Simulation summary

Hf2Se6Zr, two-dimensional structure by GGA-PBEsol => VBM depth below vacuum 5.47 eV
F5Fe4O3 [Amm2, #38], Va_O^0 defect (site 3 of 3), periodic cell with 24 atoms by GGA-PBE => near-Fermi-level density of states (DOS, window half-width ≈ 0.4 eV) 0.495 states/eV per atom, spin polarisation in the vicinity of the Fermi level -17.03 %, total spin magnetic moment of the cell 0.367 Bohr magnetons, largest single-site spin moment (m_max) 3.636 Bohr magnetons
ordered Mg0.25Cd0.75S0.5Se0.5 [P3m1, #156], Au_Mg defect, 1 of 4 replaced by GGA-PBEsol (remark: doubtful: the moment doesn't fit the electron count, so bands are partly filled on this k-mesh) => total spin magnetic moment of the cell 0.559 Bohr magnetons, largest single-site spin moment (m_max) 0.131 Bohr magnetons
akimotoite (MgO3Si) [R-3, #148] by LDA => V/N 8.6 Å3/atom [expt.: volume 8.75 Å³/atom (diffraction)]
Si4TaTi [F222, #22], (110) surface, 8.3 Å thick film by optB88-vdW (remark: doubtful: it includes the strain energy of another functional's geometry) => surface energy 2.46 J m⁻²
GeSi7 [R3m], Al substituting for Ge, 1 in 4 by SCAN => calculated widest band gap in the vicinity of the Fermi level 0.482 eV, calculated HOMO-LUMO gap 0.000 eV
Hf2S4Se2Zr [C2/m, #12], two-dimensional structure, 1 ML by r²SCAN (remark: doubtful) => CBM effective mass 0.46 m0
KNbO3 [Amm2, #38], H_i^0 defect, 30-atom host supercell, chemical potentials taken from the elemental phases by r²SCAN (remark: doubtful) => formation energy E_f 0.69 eV
Janus SnSSe [P3m1], sheet, 3 layers by PBEsol+D3 => calculated smallest valence-to-conduction band gap at the same k-point 1.044 eV
Sn3GeTe2Se2 [Cm] by WC => calculated energy band gap 0.00 eV
CoFeNi [C2/m, #12], (100) surface, 5.9 Å thick film by r²SCAN (remark: doubtful: it includes the strain energy of another functional's geometry) => surface energy 2.03 J m⁻²
AlO3Sc [R3c, #161] by MACE-MPA-0+D3(BJ) (machine-learned potential) => ΔH_f -3.48 eV per atom
Ga3In3PSb5 [P31m, #157] by GGA-PBEsol => ΔH_f -0.10 eV per atom
t-O2Zr, (100) surface, 9.1 Å thick film by GGA-PBEsol => CBM depth below vacuum 2.27 eV [expt.: O2Zr (phase not stated): electron affinity 2.07 eV]
ordered In0.25Ga0.75As0.75Sb0.25 [Cm, #8] by MACE-MPA-0 (machine-learned potential) => incompressibility 52 GPa
Fe2Ni3 [C2/m, #12], (100) surface, 10.7 Å thick film by LDA => near-Fermi-level density of states (DOS, window half-width ≈ 0.2 eV) 1.020 states/eV per atom, spin polarisation in the vicinity of the Fermi level -65.56 %, largest single-site spin moment (m_max) 3.018 Bohr magnetons
high-temperature BLaO3, (010) surface, 5.1 Å thick film by GGA-PBE => CBM depth below vacuum 2.93 eV
CdHgNaSc [P4mm, #99], (110) surface, 4.9 Å thick film by revPBE => electron work function 2.00 eV
HfSiO4 [I41/amd] by LDA => ΔH_f -3.63 eV per atom [expt.: formation enthalpy -2050 kJ/mol, or -3.542 eV/atom (powder, 298 K, drop solution calorimetry)]
Mg3CdO4 [C2/m], (010) surface, 7.7 Å film by GGA-PBE => CBM depth below vacuum 3.77 eV
ZrWMo2Si4 [Pmm2], Ag substituting for W, 1 in 4 by r²SCAN => substitution energy 0.93 eV
TiO2 [Pnma] by GGA-PBE => a-axis lattice constant 5.977 Å, lattice parameter b 3.771 Å, lattice parameter c 9.052 Å
ScCoTe [F-43m], (110) surface, 6.4 Å film by GGA-PBE => electron work function 3.52 eV
CsI6RbSn [F-43m, #216] by GGA-PBE => V/N 47.5 Å3/atom
AlSb, (110) surface, 13.1 Å thick film by GGA-PBE => calculated smallest valence-to-conduction band gap at the same k-point 1.224 eV [expt.: bulk AlSb (F-43m): smallest direct gap 2.2 eV (Gamma-point gap)]
orthorhombic Cl2Zn, (100) surface, 6.4 Å thick film by PBE0@PBE => CBM depth below vacuum 2.19 eV
CrLi2O4 [Cmcm, #63], Va_O^0 defect (2-fold site), 28-atom host supercell, chemical potentials taken from the elemental phases by r²SCAN+rVV10 (remark: doubtful: it includes the strain energy of another functional's geometry) => formation energy E_f 3.19 eV
CuO2Sn [P4mm, #99], two-dimensional structure, 3 monolayers by r²SCAN+D3(BJ) (remark: doubtful) => near-Fermi-level density of states (DOS, window half-width ≈ 0.2 eV) 0.303 states/eV per atom
chalcopyrite CdGeAs2 [I-42d], (110) surface, 8.4 Å film by HSEsol => CBM depth below vacuum 4.23 eV
ordered Mg0.5Zn0.5SiO3 [R3, #146], Bi_Mg defect, 1 of 4 replaced by GGA-PBEsol => a-axis lattice constant 4.792 Å, lattice parameter c 14.52 Å, ⟨d_NN⟩ (dopant site, 6-fold coordination) 2.330 Å, per-atom volume change ΔV/V_0 7.709 %
delta-HfN, (001) surface, 9.1 Å thick film by GGA-PBE => ⟨d_NN⟩ 2.205 Å, film thickness measured between the outermost atomic centers 6.917 Å, minimum interatomic distance 2.140 Å
HfPtSSe3 [P3m1], I substituting for Se (site 1 of 3), 1 in 12 by LDA => near-Fermi-level density of states (DOS, window half-width ≈ 0.4 eV) 0.227 states/eV per atom